Formula, Space group, Case, Theory, Result, observed
intermetallic Ta3Mo2, "Fmmm, no. 69", -, PBEsol, volume 16.6 Å³/atom, -
rh-indium oxide, -, +1% (0001) biaxial strain, PBE, calculated smallest direct gap 0.968 eV, "unstrained In2O3 (cubic, Ia-3): band gap 2.8 eV"
tantalum titanium silicide (TaTiSi2), "Cmmm, no. 65", -, PBE, formation energy -0.37 eV/atom, -
γ-magnesium silver antimonide, -, -1.2% (001) biaxial strain, PBE, density of states within about 0.2 eV of the Fermi level 0.161 states/eV per atom; mean Fermi velocity 7.075 10⁵ m/s, -
lanthanum gallium germanide (LaGaGe), "P-6m2, no. 187", -, PBE, density 6.591 g/cm³; mean distance to the nearest neighbour 2.776 Å; lattice constant a 4.341 Å; lattice constant c 4.342 Å; mean distance from the La site to its 12 nearest neighbours 3.316 Å, -
intermetallic TiTaCo6, "P4/mmm, no. 123", -3% axial strain in the [100] direction, SevenNet-0 (machine-learned potential), volume 11.8 Å³/atom, -
orthorhombic NiTiSi, -, -1.5% (010) biaxial strain, r2SCAN, volume 12.8 Å³/atom, unstrained NiTiSi (Pnma): volume 13.19 Å³/atom (diffraction)
BeZnSTe, Cm, -0.8% biaxial strain in the (001) plane, MACE-MPA-0 (machine-learned potential), volume 20.9 Å³/atom, -